First-principles data

CsCdAuS2 (Cmme, #67) / r2SCAN0 / mean atomic volume 28.7 Å³/atom [experimental value: volume = 27.93 Å³/atom (diffraction)]
siderite (FeCO3) (R-3c), on the r2SCAN+U structure / RPA (remark: Reuss's bound; only a stand-in for this quantity) / bulk modulus B_0 121 GPa [experimental value: bulk modulus = 117 GPa (calcite structure, powder, 300 K, high-pressure XRD)]
HgCl2 (Pnma, #62) / r2SCAN+rVV10 / cell parameter a 12.642 Å / length of lattice vector b 5.863 Å / c 4.269 Å [experimental value: a = 12.776, b = 5.986, c = 4.333 Å (on the paper's own axes)]
Heusler Ru2HfSn (Fm-3m, #225) / HSE06+D3 / E_f -0.99 eV atom⁻¹
beta-FeB (Pnma) / revTPSS / magnetic moment per atom 0.59 μB per atom [experimental value: saturation moment per atom = 0.56 μB (extrapolated to 0 K)]
Ag2PdO2 (Immm, #71) / DFT (r2SCAN) / cell parameter a 3.014 Å / c 9.951 Å [experimental value: a = 3.008, b = 4.555, c = 9.898 Å (diffraction, on the paper's own axes)]
cubic Laves phase YAl2 / r2SCAN+D4 / shear modulus of a randomly oriented polycrystal 70.2 GPa / isotropic Young's modulus 166 GPa / effective isotropic Poisson ratio 0.183 / elastic modulus C11 194 GPa / elastic modulus C12 34.1 GPa / elastic modulus C13 34.1 GPa [experimental value: C11 = 171 GPa]
1T-HfTe2 (P-3m1) / DFT (LDA) / mean atomic volume 27.7 Å³/atom
apatite Ca5(PO4)3F / revPBE+D3 / E_f -3.01 eV atom⁻¹ [experimental value: formation enthalpy = -13744 kJ/mol for Ca10(PO4)6F2 (apatite, 298.15 K)]
KGaSnSe4 (I222, #23) / r2SCAN+D4 / calculated electronic band gap 2.04 eV [experimental value: KGaSnSe4 (β, monoclinic): band gap = 1.73 eV (composition K0.996Ga1.038Sn0.963Se4)]
BiCdO2Cl (P2_1/m, #11), structure from r2SCAN with the rVV10 vdW correction / G0W0@r2SCAN / calculated electronic band gap 4.67 eV
TlCuSe2 (I-42d) / BLYP / E_f -0.27 eV atom⁻¹ [experimental value: formation enthalpy = -97.22 kJ/mol (298 K, EMF with liquid electrolyte)]
monazite LaPO4 / r2SCAN, at 300 K with vibrations / mean atomic volume 13.0 Å³/atom [experimental value: volume = 12.74 Å³/atom (diffraction)]
SrIn2As2 (P63/mmc) / HSE06+D3 / elastic modulus C33 102 GPa / elastic modulus C44 32.4 GPa / elastic modulus C66 37.2 GPa
chalcopyrite CdSiP2 / r2SCAN+D3 (remark: the highest polar mode's) / Γ-point TO mode frequency 488 cm-1
CrAs (Pnma) / DFT (r2SCAN) / mean atomic volume 16.7 Å³/atom [experimental value: volume = 15.57 Å³/atom (diffraction)]